HSE06 run on orthorhombic K₅LiNa₂Si₈ (#19) finished: theoretical bandgap energy = 2.23 eV
GW (G0W0@HSE06) run on monoclinic Se₂TeZr (#11), start: HSE06 finished: theoretical bandgap energy = 0.60 eV
HSE06+D3 run on trigonal Bi₂Pb₂Se₂Te₃ (#164) finished: theoretical bandgap energy = 0.58 eV
HSE06 run on orthorhombic AsHgP (#33) finished: theoretical bandgap energy = 1.24 eV
r2SCAN+rVV10 run on Rb3KLi2Y2(O2)F10 (C2/c) finished: theoretical bandgap energy = 4.33 eV
r²SCAN run on orthorhombic BiCl₆Sb (#31) finished: theoretical bandgap energy = 3.93 eV
HSE06 run on trigonal O₂Ti (#150) finished: theoretical bandgap energy = 4.06 eV; vs lab value: O2Ti (phase not stated): band gap 3.05 eV (at T above 800 K)
r²SCAN run on trigonal Al₂Fe₂GaTe₂ (#164) finished: theoretical bandgap energy = 0.00 eV
r²SCAN run on Sc3Zr5N (P3m1) finished: theoretical bandgap energy = 0.00 eV
HSE06 run on tetragonal spinel GeO₄Zn₂ finished: theoretical bandgap energy = 3.73 eV; vs lab value: GeO4Zn2 (R-3): band gap 4.4 eV (powder, diffuse reflectance)
GW (G0W0@r2SCAN) run on layered α-AlLiO₂ finished: theoretical bandgap energy = 10.10 eV
HSE06 run on Ag₃BO₃-I finished: theoretical bandgap energy = 0.97 eV
r2SCAN+rVV10 run on rhombohedral Bi₃Pb (#166), without spin polarization finished: theoretical bandgap energy = 0.00 eV
r²SCAN run on tetragonal Al₄Si (#87) finished: theoretical bandgap energy = 0.00 eV
HSE06+D3 run on rhombohedral GaI₆Sb (#148) finished: theoretical bandgap energy = 2.62 eV
HSE06 run on tetragonal KO₈Re₂Tl (#82) finished: theoretical bandgap energy = 4.39 eV
HSE06 run on TlBaVO4 (Pnma) finished: theoretical bandgap energy = 4.69 eV
HSE06 run on rhombohedral Ga₃In₂NO₆ (#160) finished: theoretical bandgap energy = 2.37 eV
PBEsol run on Mo2C8O2NCl4 (Amm2) finished: theoretical bandgap energy = 0.00 eV
r2SCANh run on monoclinic CaCr₂O₇ (#4) finished: theoretical bandgap energy = 3.99 eV
HSE06 run on BaCaSn (Pnma) finished: theoretical bandgap energy = 0.63 eV
evGW0 run on orthorhombic Ga₂GeMgN₄ (#31) finished: theoretical bandgap energy = 4.16 eV
HSE06 run on triclinic C₂CaO₆Sn (#1) finished: theoretical bandgap energy = 4.85 eV
HSE06 run on rhombohedral IrLa₆O₁₂ (#148) finished: theoretical bandgap energy = 2.27 eV